First-principles data

- BaAuRhP2 (space group I-4m2): PET-OMat-S (machine-learned potential) formation energy -0.57 eV/atom
- zinc telluride (space group P6422, hexagonal), at 8 GPa: r2SCAN (remark: doubtful) hole mass (harmonic mean over directions) 0.283 m_e [experiment: ZnTe (zincblende, F-43m) at ambient pressure: hole mass 0.6 m_e]
- wurtzite indium phosphide (space group P63mc, hexagonal): r2SCAN elastic constant C33 136.8 GPa, elastic constant C44 28.42 GPa, Poisson's ratio (Hill average) 0.284, Vickers hardness (empirical estimate) 5.172 GPa, longitudinal speed of sound in a polycrystal 4.915 km/s, transverse speed of sound in a polycrystal 2.698 km/s [experiment: InP (F-43m): longitudinal speed of sound 5.13 km/s; InP (sphalerite, F-43m): Knoop hardness 535 kgf/mm² (H15 load); InP (zincblende, F-43m): Poisson's ratio 0.369 (300 K, stress and strain within {111} plane; derived from measured elastic constants, ultrasonic wave velocity), transverse speed of sound 3.1 km/s (300 K)]
- molybdenum diarsenide (space group Cmc21, orthorhombic): rMS-RPBEl density of states within about 0.2 eV of the Fermi level 0.176 states/eV per atom
- Cr3Te2Se2 (space group C2/m, monoclinic), AFM, alternating (010) planes: HSE06 magnetic moment 0.00 μB/atom
- C5FeO5 (space group C2/c, monoclinic), at 1.5 GPa: PET-OMat-S+D3(BJ) (machine-learned potential) volume 14.0 Å³/atom [experiment: C5FeO5 (C2/c) at ambient pressure: volume 16.01 Å³/atom (diffraction)]
- C6H4ClNO (space group P21, monoclinic): GAM calculated band gap 0.67 eV
- Cu2ZnGeS3Te (space group Cm, monoclinic), 50% unlike-species pairs, P1 ordering: r2SCAN energy relative to the Cm order 0.130 meV/atom